Calculated properties

compound; space group; theory; result; experimental value
CrHf3N4; C2/m, No. 12; PBEsol; "calculated density 12.45 g/cm3; ⟨dNN⟩ 2.159 Å; unit-cell edge length a 10.20 Å; unit cell dimension b 3.152 Å; lattice constant c 5.426 Å; angle between the a and c axes of the conventional cell 100.1 degrees"; -
K6Si2O7; P2_1/c, No. 14; MACE-MPA-0 (machine-learned potential); average volume per atom 17.8 Å³/atom; volume 17.05 Å³/atom (diffraction)